Computed values

Crystal & Symmetry & measured & Method & Remark & E$_{form}$ [eV per atom] \\
\hline
CuAg & P$\bar{6}$m2 & - & HSE06 & doubtful: it includes the strain energy of another functional's geometry & 0.11 \\
Ca$_2$CdO$_3$ & P$\bar{3}$m1 & - & RPA@r2SCAN & - & -2.59 \\
Cd$_3$HgSe$_2$Te$_2$ & P3m1 & - & rev-vdW-DF2 & - & -0.37 \\
ScZr$_2$ZnN & P4/mmm & - & LDA & - & -1.11 \\
MgYScAl & F-43m & - & OFR2 & - & -0.30 \\
HfSTe & P$\bar{6}$m2 & - & HSE06 & doubtful: it includes the strain energy of another functional's geometry & -1.10 \\
LiZrRuP & F$\bar{4}$3m & - & r²SCAN & - & -0.71 \\
In$_5$P$_4$Sb & R3m & - & MACE-MPA-0 (machine-learned potential) & - & -0.18 \\
LaPtIrP2 & I-4m2 & - & SCAN & - & -0.95 \\
Zr6Se3S & Amm2 & - & rVV10 & - & -1.08 \\
BaSrV$_2$O$_7$ & C2 & - & rev-vdW-DF2 & - & -2.96 \\
Ta$_2$W$_5$ & R$\bar{3}$m & - & r2SCAN+SOC & - & -0.09 \\
W$_8$Al$_3$B & P422 & - & LDA & - & 0.11 \\
CaPS$_2$Br & C2/m & - & PET-MAD-S 1.6+D3(BJ) (machine-learned potential) & - & -1.24 \\
TaMoInC & P$\bar{3}$m1 & - & r²SCAN & - & -0.27 \\
MoCo$_3$ & I4/mmm & MoCo3 (P63/mmc): formation enthalpy = -21.2 kJ/mol (298 K, solid-electrolyte emf data) & PBEsol & - & -0.02 \\
SrFeCoSi$_2$ & I$\bar{4}$m2 & - & MS-B86bl & - & -0.32 \\
HfPd$_3$Zn$_2$ & P4/mmm & - & GAM & - & -0.53 \\
Pd$_4$Te$_3$Se$_5$ & P3m1 & - & LDA & - & -0.36 \\
TiSnS3Te & P3m1 & - & r2SCAN+D3(BJ) & - & -0.85 \\
Ba$_2$MgBi$_2$ & Cmc2$_1$ & - & r²SCAN & - & -1.02 \\
Au3 Cs3 I3 K1 Rb2 & Cm & - & r2SCAN+D3(BJ) & - & -1.07 \\
Y$_2$HfIn$_3$ & P4/mmm & - & r²SCAN & - & -0.45 \\
BaAgIn$_6$ & P4/mmm & - & vdW-DF3-opt2 & - & -0.26 \\